Calculated properties

crystal	symmetry	case	method	remark	result	experiment
Pt4Se3S	P-1	-	r2SCAN	-	calculated bandgap 0.30 eV	-
CdCl2-type CoCl2	-	2D sheet, layer count 2	r2SCAN+rVV10	-	calculated bandgap 1.50 eV	CoCl2 (R-3m): band gap 3.9 eV (film, 1 layer, scanning tunnelling spectroscopy at low temperature)
Nb2Sn3S10 (niobium tin sulfide)	C2/m	2D sheet, number of layers: 1	r2SCAN	-	VBM depth below vacuum 5.84 eV	-
intermetallic AgCuAl6	Fm-3m	neutral V_Cu, supercell size: 32 atoms, reference: pure elements	HSE06	doubtful: it includes the strain energy of another functional's geometry	defect formation energy 0.73 eV	-
Hf2Ir	I4/mmm	(001) surface, 10.4 Å film	MVS	-	DOS near EF (about ±0.2 eV) 0.809 states/eV per atom	-
V	Im-3m	-	HSE06	-	DOS near EF (about ±0.4 eV) 1.285 states/eV per atom	-
PbCl2F	I4/mmm	-	PET-MAD-S 1.6 (machine-learned potential)	-	formation energy per atom -1.40 eV/atom	-
SrRh2P2 (strontium rhodium phosphide)	I4/mmm	neutral V_Sr, 25 atoms/cell	PBEsol	-	DOS near EF (about ±0.4 eV) 0.580 states/eV per atom	-
BeCd2ZnS4 (beryllium cadmium zinc sulfide)	R3m	-	vdW-DF2	-	electron effective mass 0.18 m_e	-
RuPtO4 (ruthenium platinum oxide)	P21/c	(010) facet, film thickness 9.0 Å	r2SCAN	-	average nearest-neighbor distance 1.926 Å; geometric slab thickness excluding atomic radii 8.753 Å; minimum nearest-neighbour distance 1.848 Å	-
LaCa2SbO6	P21/c	(001) facet, film thickness 8.2 Å	HSE06	-	average nearest-neighbor distance 2.066 Å; geometric slab thickness excluding atomic radii 7.541 Å; minimum nearest-neighbour distance 1.897 Å	-
intermetallic AuCu2Sn3	R-3	(11-20) facet, film thickness 3.6 Å	HSEsol	-	DOS near EF (about ±0.2 eV) 0.495 states/eV per atom	-
Nb2SC MAX phase	-	(11-20) facet, film thickness 4.9 Å	AM05	doubtful: it includes the strain energy of another functional's geometry	surface formation energy 2.07 J/m2	-
Mg2Cd3Te5 (magnesium cadmium telluride)	I-4m2	(100) facet, film thickness 6.9 Å	PBEsol+D3(BJ)	-	electron affinity 3.46 eV	-
rock-salt InSe	Fm-3m	(001) surface, 11.6 Å film	PBEsol	-	calculated bandgap 0.00 eV	bulk InSe (R3m): band gap 1.26 eV (300 K, Photoluminescence)
ZrNbGa	I4/mmm	-	r2SCAN	-	formation energy per atom -0.52 eV/atom	-
rock-salt ScS	Fm-3m	Pd_Sc, substituted fraction x = 1/16	PET-OMat-S (machine-learned potential)	-	substitution energy E_sub 1.91 eV	-
ScAlCl6	R3	-	PET-OMat-S+D3(BJ) (machine-learned potential)	-	arithmetic mean of the Voigt and Reuss shear moduli 9.50 GPa; E_VRH 24.33 GPa; highest Gamma-point phonon wavenumber of the calculated cell 392.8 1/cm; formation energy referenced to the R-3 phases of ScCl3 and AlCl3 7.653 meV atom⁻¹; Poisson's ratio from the Hill-averaged bulk and shear moduli 0.281	-
CuMn2As2O8	P-1	(001) facet, film thickness 18.5 Å	HSE06	doubtful: it includes the strain energy of another functional's geometry	surface formation energy 0.33 J/m2	-
intermetallic Sr2IrZn	R3m	La_Sr (site 1 of 2), substituted fraction x = 1/14	PBEsol	-	DOS near EF (about ±0.4 eV) 0.606 states/eV per atom	-
VHf2CN2	P3m1	Ti_Hf (next to 6 N), substituted fraction x = 1/8	BEEF-vdW	doubtful: it includes the strain energy of another functional's geometry	substitution energy E_sub 0.06 eV	-
RhPt3	P4/mmm	Pd substituting for Pt (site 1 of 2), under +2.4% of biaxial strain in the (001) plane, 1 in 24	r2SCAN-L	-	DOS near EF (about ±0.4 eV) 1.599 states/eV per atom	-
TaVB4 (tantalum vanadium boride)	P6/mmm	(11-20) facet, film thickness 6.1 Å	HSE06	-	DOS near EF (about ±0.2 eV) 0.148 states/eV per atom	-
SrMnRhGe2 (strontium manganese rhodium germanide)	I-4m2	-	OFR2	-	DOS near EF (about ±0.2 eV) 0.392 states/eV per atom; DOS spin polarization near EF 10.33 %; largest local magnetic moment (spin contribution) 2.873 μB	-
Fr2NiCl6 (francium nickel chloride)	Fm-3m	(110) facet, film thickness 3.6 Å	EV93	-	electron affinity 5.03 eV	-
intermetallic CaPtGa5	P4/mmm	Cd_Ga (12-fold site), substituted fraction x = 1/20	LDA	doubtful: it includes the strain energy of another functional's geometry	substitution energy E_sub 0.07 eV	-
LaNiGe2 (lanthanum nickel germanide)	Pnma	(110) facet, film thickness 9.0 Å	vdW-DF3-opt2	doubtful: it includes the strain energy of another functional's geometry	surface formation energy 1.27 J/m2	-
intermetallic V6Pd3NiAg2	C2/m	-	BLYP	doubtful: it includes the strain energy of another functional's geometry	formation energy referenced to the P4/mmm phases of V2PdAg and V2PdNi 0.595 meV atom⁻¹	-
In3Ga2AlSb6 (indium gallium aluminum antimonide)	P-4m2	B_Ga, substituted fraction x = 1/4	r2SCAN	-	substitution energy E_sub 2.15 eV	-
Pd2AuAgSn4	P-3m1	(10-10) surface, 10.8 Å film	LDA	doubtful: it includes the strain energy of another functional's geometry	surface formation energy 1.08 J/m2	-
KCl2	C2/m	(010) surface, 8.7 Å film	HSE06	-	electron affinity 3.24 eV	-
ilmenite TiNiO3	-	Hf_Ti, substituted fraction x = 1/8	r2SCAN	not the ground state; doubtful	substitution energy E_sub -0.62 eV	-